Simulation summary

Ba2STe (space group P4/mmm) by DFT-HSE06 => volume per atom 38.6 Å^3/atom
TiNi2 (space group Fd-3m), -1.6% uniaxial strain parallel to [001] by DFT-HSE06 => volume per atom 12.1 Å^3/atom
Sn3Ge2C (space group I-4m2), +1% uniaxial strain parallel to [001] by HSE12s => volume per atom 23.9 Å^3/atom
Sr2ScAg3 (space group P4/mmm) by WC => volume per atom 24.8 Å^3/atom
AgInSe2 (space group R-3m), -0.75% uniaxial strain along [1-100] by r²SCAN+rVV10 => volume per atom 22.1 Å^3/atom; vs experiment: unstrained AgInSe2 (I-42d): volume = 27.00 Å³/atom (diffraction)
HfTi5Mo2Ga4 (space group C2/m), (001) in-plane biaxial strain of +1.6% by DFT-HSE06 => volume per atom 16.4 Å^3/atom
VMnAl2 (space group F-43m) by MACE-MPA-0 (machine-learned potential) => volume per atom 12.7 Å^3/atom
Mg2Si (space group Fm-3m), +2% uniaxial strain along [111] by WC => volume per atom 21.6 Å^3/atom; vs experiment: unstrained Mg2Si (Fm-3m): volume = 21.34 Å³/atom (diffraction)
Hf2Pb2CGe3 (space group Pmm2) by DFT-HSE06 => volume per atom 25.9 Å^3/atom
LaCuBN (space group P4/nmm) by DFT-PBEsol => volume per atom 13.2 Å^3/atom
RbSnAs (space group P3m1) by WC => volume per atom 32.9 Å^3/atom
Rb2LuSbTe4 (space group P2/m) by optB88-vdW => volume per atom 37.3 Å^3/atom
Al4PSb3 (space group P3m1) by r²SCAN+SOC => volume per atom 27.1 Å^3/atom
Hf2PtSe3Te3 (space group Cm), -3% uniaxial strain parallel to [010] by r²SCAN+D3(BJ) => volume per atom 26.5 Å^3/atom
MoIr3 (space group P63/mmc), (11-20) in-plane biaxial strain of +2.4% by DFT-PBEsol => volume per atom 14.7 Å^3/atom; vs experiment: unstrained MoIr3 (P63/mmc): volume = 14.29 Å³/atom (diffraction)
Al4P3As (space group R-3m) by SCAN+rVV10 => volume per atom 16.5 Å^3/atom